Computed values

compound & symmetry & case & theory & calculated band gap Eg [eV] & expt. \\
\hline
tetragonal AgLi₃Cl₃Br & I4mm & +1% [110] uniaxial strain & PBE+D3(BJ) & 2.3 & - \\
monoclinic Re₂Nb₂Se₇Te & Pm & (001)-plane biaxial strain: +3% & PBE+D3(BJ) & 0.0 & - \\
tetragonal strontium magnesium molybdate & - & - & DFT-PBEsol & 2.2 & band gap = 2.7 eV (powder, diffuse reflectance) \\
monoclinic ZrHf₂GeSi₂N₈ & C2 & +2% [010] uniaxial strain & HSE06@PBE & 3.0 & - \\
rhombohedral gallium phosphide (GaP) & R3̄m & (112̄0)-plane biaxial strain: -1% & HSE06@PBE & 1.4 & unstrained GaP (phase not stated): band gap = 2.25 eV (300 K, thermal band gap) \\
rhombohedral InGa₆Sb₇ & R3m & - & DFT-PBE & 0.0 & - \\
rhombohedral AlGaIn₂O₆ & R3 & - & revTPSS & 2.2 & - \\
monoclinic VHfSe₄ & P2/m & - & LDA (VWN) & 0.0 & - \\